Calculated properties

| compound | space group | case | theory | remark | result | experimental value |
|---|---|---|---|---|---|---|
| GaAl₂PSbAs | P1 | - | MACE-MPA-0+D3(BJ) (machine-learned potential) | - | shear modulus (Hill average) 34.86 GPa; Young's modulus (Hill average) 91.09 GPa; highest zone-centre vibration of the computed cell 404.6 cm⁻¹; energy of mixing from GaAl2PAs2 and GaAl2PSb2 in the Cm structure 6.251 meV/atom; Poisson's ratio (Hill average) 0.306; Vickers hardness (empirical estimate) 5.264 GPa | - |
| VCo2NiSi2 | P21/m | (010) surface, 7.1 Å film | PBE | doubtful: it includes the strain energy of another functional's geometry | surface energy 2.48 J/m2 | - |
| SnPt₂S₂Te₃Se | - | two-dimensional structure | HSE06 | doubtful | ionization energy 5.80 eV | - |
| TlI | Fm3̄m | neutral iodine vacancy (VI), iodine-rich, 32 atoms/cell | BLYP | doubtful: it includes the strain energy of another functional's geometry | formation energy 2.50 eV | - |
| GeSb₂STe₃ | - | neutral antimony vacancy (VSb) (site 1 of 2) in a sheet, 28 atoms/cell | PBEsol | - | theoretical widest gap near the Fermi level 0.285 eV; theoretical gap between filled and empty levels 0.000 eV | - |
| FeTi2S4 | C2/m | - | MACE-MPA-0 (machine-learned potential) | - | formation energy -1.13 eV/atom | - |
| ZnSe (110) | - | film thickness 6.1 Å | AM05 | doubtful: it includes the strain energy of another functional's geometry | surface energy 0.43 J/m2 | surface energy 0.6 J/m² ((110) face, fracture energy, fracture experiments) |
| fluorite-type CoSi2 | Fm-3m | - | LDA | doubtful: it includes the strain energy of another functional's geometry | formation energy -0.51 eV/atom | formation enthalpy -103 kJ/mol |
| Cd₃SSeTe | Imm2 | neutral sulfur antisite on the selenium site (SSe), 30 atoms/cell | PBE | - | mean outward shift of the defect site's first shell of neighbours -0.090 Å; largest shift of a host atom 0.103 Å | - |
| Fe₅Ni (010) | Cmmm | film thickness 5.9 Å | PBEsol | - | surface energy 2.75 J/m2 | - |
| PtAu | P6̄m2 | - | PBEsol | - | volume 16.0 Å³/atom | - |
| alpha-quartz-type BeF₂ (0001) | - | film thickness 10.6 Å | HSE06@PBE | - | theoretical smallest direct gap 9.433 eV | - |
| ordered NbAs₀.₅P₀.₅ (100) | Imm2 | film thickness 8.4 Å | PBEsol | - | density of states within about 0.2 eV of the Fermi level 0.700 states/eV per atom | - |
| CdSn₂Te₃ | P3̄m1 | - | PET-OMat-S (machine-learned potential) | - | volume 31.4 Å³/atom | - |
| VNbCN (112̄0) | P3m1 | film thickness 7.3 Å | PBE | - | surface energy 2.54 J/m2 | - |
| YSc₂In₃N₆ | P3m1 | neutral indium vacancy (VIn) (site 1 of 3), 36 atoms/cell | PBEsol | doubtful: the moment doesn't fit the electron count, so bands are partly filled on this k-mesh | net spin moment of the cell 1.183 μB; largest spin moment on one atom 0.219 μB | - |
| MoRu | P6̄m2 | neutral molybdenum antisite on the ruthenium site (MoRu), molybdenum-rich, 36 atoms/cell | r2SCAN | doubtful: it includes the strain energy of another functional's geometry | formation energy 1.05 eV | - |
| ordered Hf₀.₅Zr₀.₅N | P3̄m1 | molybdenum incorporated on the hafnium sublattice (MoHf), 1/8 substitution | PBEsol | - | lattice constant a 3.123 Å; lattice constant c 10.85 Å; mean distance from the doped site to its 6 nearest neighbours 2.223 Å; change in volume per atom -0.986 % | - |
| Bi₂InSbS₂Te₄ | Pm | two-dimensional structure, 2-layer | vdW-DF-cx | - | theoretical band gap 0.51 eV | - |
| xenotime YPO₄ | I4₁/amd | - | rSCAN | doubtful: it includes the strain energy of another functional's geometry | formation energy -3.28 eV/atom | - |
| ordered Sn₀.₅Si₀.₅O₂ | Cmmm | - | PBE | - | theoretical widest gap near the Fermi level 1.313 eV; theoretical gap between filled and empty levels 1.313 eV | - |
| Zr2Se3S | P21 | - | r2SCAN+D3(BJ) | - | mean electron effective mass 0.60 m_e | - |
| Mn | Fm3̄m | - | LDA | doubtful | bulk modulus 332 GPa | Mn (I-43m): bulk modulus 131 GPa (powder, X-ray diffraction in a diamond anvil cell to 42 GPa) |
| In6N5P | Cm | - | LDA | - | theoretical gap between filled and empty levels 0.000 eV | - |
| Cd₃Be₃S₅Se | P3m1 | neutral beryllium vacancy (VBe) (site 3 of 3), 36 atoms/cell | HSE06 | doubtful | net spin moment of the cell 2 μB | - |
| GaP (110) | - | film thickness 11.5 Å | MS2 | - | electron affinity 4.26 eV | electron affinity 3.45 eV (single crystal, (110) face, cleaved surface, approximate preliminary value, photoemission) |
| ordered Hf₀.₅Zr₀.₅O₂ (110) | I4₁/a | film thickness 3.6 Å | PBEsol | - | theoretical band gap 3.65 eV | - |
| TiTaC | Imma | vanadium incorporated on the titanium sublattice, 1/8 substitution | PET-MAD-S 1.6 (machine-learned potential) | doubtful: it relaxed to a cell whose proportions differ from the given one's by over 8% | substitution energy 0.58 eV | - |
| ZrTiSi4 | F222 | As substituting for Si (next to 9 Si, 2 Ti and 3 Zr), 4.17% As | PBEsol | - | lattice constant a 4.929 Å; lattice constant b 8.434 Å; lattice constant c 8.736 Å; mean distance from the doped site to its 14 nearest neighbours 2.916 Å; change in volume per atom 0.295 % | - |
| PdNiBi₂ (112̄0) | P3̄m1 | film thickness 8.4 Å | PBE | - | density of states within about 0.2 eV of the Fermi level 0.592 states/eV per atom | - |
| ZnSnN2 | R3m | Al substituting for Sn, 1 in 7 | PBE | - | theoretical gap between filled and empty levels 0.000 eV | - |
| Sr₂CuO₂Br₂ | I4/mmm | neutral copper vacancy (VCu), 35 atoms/cell | PBE+D4 | - | density of states within about 0.4 eV of the Fermi level 0.145 states/eV per atom | - |